Computed values

At the PBE level, AuSb2 (space group Pa-3) (at 8 GPa) shows a volume of 23.8 Å³/atom. Measurements on AuSb2 (Pa-3) at ambient pressure find a volume of 24.60 Å³/atom (diffraction).
At the PET-MAD-S 1.6 (machine-learned potential) level, tetragonal Cd₂PbS₃ (space group I4̄m2) shows a volume of 28.4 Å³/atom.
According to rev-vdW-DF2, cubic sodium monoxide (Na₂O) (space group Fm3̄m) has a volume of 14.2 Å³/atom. Experiment gives Na2O (Fm-3m) a volume of 14.25 Å³/atom (diffraction).
According to revPBE+D3(BJ), hcp zinc metal (space group P6₃/mmc) has a volume of 14.0 Å³/atom. Experiment gives Zn (P63/mmc) a volume of 15.21 Å³/atom (diffraction).
According to r²SCAN, rock-salt strontium monosulfide (space group Fm3̄m) has a volume of 27.7 Å³/atom. In experiments on SrS (Fm-3m), the volume is 27.26 Å³/atom (diffraction).
According to r²SCAN, cubic AgCuPt (space group F4̄3m) has a volume of 16.5 Å³/atom.
At the PBEsol level, Ti₂AlC MAX phase (space group P6₃/mmc) shows a volume of 13.6 Å³/atom.
According to PBEsol, Ag (space group Fm-3m) has a volume of 16.6 Å³/atom. Experiment gives it a volume of 17.05 Å³/atom (293 K, diffraction).
At the PET-MAD-S 1.6 (machine-learned potential) level, hexagonal NaNbO₂ (space group P6₃/mmc) shows a volume of 11.2 Å³/atom. Measurements on NaNbO2 (P63/mmc) find a volume of 11.01 Å³/atom (diffraction).
According to PBEsol, hexagonal cadmium(II) selenide has a volume of 28.3 Å³/atom. In experiments on it, the volume is 28.05 Å³/atom (diffraction).
According to PBE+D4, alpha-calcium metal ((111) biaxial strain, ε = -1%) has a volume of 41.0 Å³/atom. Measurements on unstrained Ca (Fm-3m) find a volume of 43.34 Å³/atom (diffraction).
According to PET-MAD-S 1.6+D3(BJ) (machine-learned potential), α-aluminium trifluoride (P = 5 GPa) has a volume of 9.5 Å³/atom. Experimentally, AlF3 (R-3c) at ambient pressure has a volume of 10.90 Å³/atom (diffraction).
At the PBEsol level, cubic nickel monohydride (NiH) (space group Fm3̄m) shows a volume of 6.2 Å³/atom.
At the r²SCAN level, NiAs-type zirconium monotelluride (space group P6₃/mmc) shows a volume of 24.1 Å³/atom. In experiments on it, the volume is 22.75 Å³/atom (diffraction).
According to PBEsol, tetragonal ordered In₀.₅Al₀.₅P (space group P4̄m2) has a volume of 22.8 Å³/atom.
At the PET-OMat-S (machine-learned potential) level, fluorite calcium difluoride ((111) biaxial strain, ε = -1%) shows a volume of 13.9 Å³/atom. When unstrained CaF2 (Fm-3m) is measured, the volume is 13.59 Å³/atom (diffraction).
According to PET-OMat-S (machine-learned potential), InTe (space group Fm-3m) (at 2 GPa) has a volume of 29.8 Å³/atom. When InTe (Fm-3m) at ambient pressure is measured, the volume is 29.22 Å³/atom (diffraction).
According to Vashishta (force field), monoclinic silicon(IV) oxide (SiO₂) (space group Cc) has a volume of 14.4 Å³/atom. Measurements on it find a volume of 14.65 Å³/atom (diffraction).
At the BLYP level, MAX-phase Ti₂AlN ((0001) biaxial strain, ε = -3%) shows a volume of 13.2 Å³/atom.
According to PBE, alpha-MgH2 (space group P42/mnm) has a volume of 10.2 Å³/atom. In experiments on MgH2 (P42/mnm), the volume is 10.27 Å³/atom (diffraction).
At the LDA level, gray tin (elemental tin) ((110) biaxial strain, ε = +1.6%) shows a volume of 34.3 Å³/atom. As measured, unstrained Sn (Fd-3m) has a volume of 34.19 Å³/atom (diffraction).
At the Stillinger-Weber (force field) level, tetragonal ordered CdS₀.₅Te₀.₅ (space group P4̄m2) ((001) biaxial strain, ε = -0.75%) shows a volume of 28.9 Å³/atom.
According to PET-OMat-S (machine-learned potential), ScInN2 (space group R-3m) has a volume of 12.3 Å³/atom.
At the PBE level, rock-salt BaS (space group Fm-3m) shows a volume of 33.2 Å³/atom. Measurements on BaS (Fm-3m) find a volume of 32.58 Å³/atom (diffraction).